{"compound": "CsCl-type CsF", "space_group": "Pm-3m", "method": "LDA", "bulk modulus B [GPa]": 42, "observed": "CsF (NaCl structure, Fm-3m): bulk modulus 23.89 GPa (298 K, from single-crystal elastic constants)"}
{"compound": "SnGe", "space_group": "F-43m", "method": "LDA", "bulk modulus B [GPa]": 56}
{"compound": "zinc telluride (ZnTe)", "method": "r2SCAN", "bulk modulus B [GPa]": 50, "observed": "bulk modulus 51 GPa"}
{"compound": "tetragonal hafnium oxide", "method": "r2SCAN", "bulk modulus B [GPa]": 203, "observed": "HfO2 (PbCl2 type, Pnma): bulk modulus 340 GPa"}
{"compound": "MgCo2O3", "space_group": "P3m1", "method": "MACE-MPA-0 (machine-learned potential)", "bulk modulus B [GPa]": 140}
{"compound": "Mo", "space_group": "Im-3m", "method": "LDA", "bulk modulus B [GPa]": 291, "observed": "bulk modulus 261.2 GPa"}
{"compound": "LaIn2N3", "space_group": "P-3m1", "method": "PBE", "bulk modulus B [GPa]": 136}
{"compound": "In4Al4N5P3", "space_group": "Pm", "method": "PET-OMat-S (machine-learned potential)", "bulk modulus B [GPa]": 105}
{"compound": "HgMg3S2Te2", "space_group": "P3m1", "method": "PET-OMat-S (machine-learned potential)", "bulk modulus B [GPa]": 40}
{"compound": "Cu2SiO4", "space_group": "I41/amd", "method": "SevenNet-l3i5 (machine-learned potential)", "bulk modulus B [GPa]": 84}
{"compound": "In3GaN3As", "space_group": "Amm2", "method": "PET-OMAD-S (machine-learned potential)", "bulk modulus B [GPa]": 106}
{"compound": "α-titanium", "method": "PBE", "bulk modulus B [GPa]": 116, "observed": "bulk modulus 105.1 GPa (300 K)"}
{"compound": "Sn2NbTiO6", "space_group": "I4mm", "method": "SevenNet-0 (machine-learned potential)", "remark": "doubtful: it relaxed to a cell whose proportions differ from the given one's by over 8%", "bulk modulus B [GPa]": 49}
{"compound": "ScYN2", "space_group": "P4/mmm", "system": "on the lattice of ScInN2", "method": "PBEsol", "bulk modulus B [GPa]": 251}
{"compound": "W3MoFe8", "space_group": "P3m1", "method": "EAM (force field)", "bulk modulus B [GPa]": 241}
{"compound": "Fe3CoNi3", "space_group": "Cm", "method": "PET-OMat-S (machine-learned potential)", "bulk modulus B [GPa]": 156}
{"compound": "CoIrSi4", "space_group": "P4/mmm", "method": "MACE-MPA-0 (machine-learned potential)", "bulk modulus B [GPa]": 165}
{"compound": "hcp Mg", "space_group": "P63/mmc", "method": "PET-OMat-S (machine-learned potential)", "bulk modulus B [GPa]": 31, "observed": "bulk modulus 35.5 GPa (hcp, 298 K, self-consistent average of single-crystal elastic constants)"}
{"compound": "PZT 50/50 (Pb2ZrTiO6)", "space_group": "Cm", "method": "PBE", "bulk modulus B [GPa]": 101, "observed": "PbZr0.5Ti0.5O3 (alloy): bulk modulus 76 GPa (ceramic, sample possibly porous)"}
{"compound": "ZrTiNb2N4", "space_group": "R3m", "method": "PET-OMat-S (machine-learned potential)", "bulk modulus B [GPa]": 260}
{"compound": "Mn6ZnInC2", "space_group": "P4/mmm", "method": "MACE-MPA-0 (machine-learned potential)", "bulk modulus B [GPa]": 148}
{"compound": "Al4PAs2Sb", "space_group": "Cm", "method": "PBE", "bulk modulus B [GPa]": 65}
{"compound": "CsBaBr3", "space_group": "Pnma", "method": "MACE-MPA-0 (machine-learned potential)", "bulk modulus B [GPa]": 12}
{"compound": "La3AlO6", "space_group": "R-3", "method": "SevenNet-0 (machine-learned potential)", "bulk modulus B [GPa]": 118}
{"compound": "ZrTiSi2", "space_group": "Pmn21", "method": "PET-OMAD-S (machine-learned potential)", "bulk modulus B [GPa]": 141}
{"compound": "τ-manganese aluminum", "space_group": "P4/mmm", "method": "PET-OMat-S (machine-learned potential)", "bulk modulus B [GPa]": 139}
{"compound": "InGa3As2Sb2", "space_group": "Pm", "method": "SevenNet-0 (machine-learned potential)", "bulk modulus B [GPa]": 42}
{"compound": "Hf3InN4", "space_group": "Pm-3m", "method": "r2SCAN", "bulk modulus B [GPa]": 242}
{"compound": "Al2AsSb", "space_group": "C222", "method": "PET-OMat-S (machine-learned potential)", "bulk modulus B [GPa]": 57}
{"compound": "KTiPBr2", "space_group": "P-6m2", "system": "on the lattice of KHfPBr2", "method": "PBEsol", "bulk modulus B [GPa]": 26}
{"compound": "ZnSiN2", "space_group": "P3m1", "method": "PET-OMAD-S (machine-learned potential)", "bulk modulus B [GPa]": 182}
{"compound": "SnSi3", "space_group": "P-4m2", "system": "on the lattice of GeSi3", "method": "PBEsol", "bulk modulus B [GPa]": 123}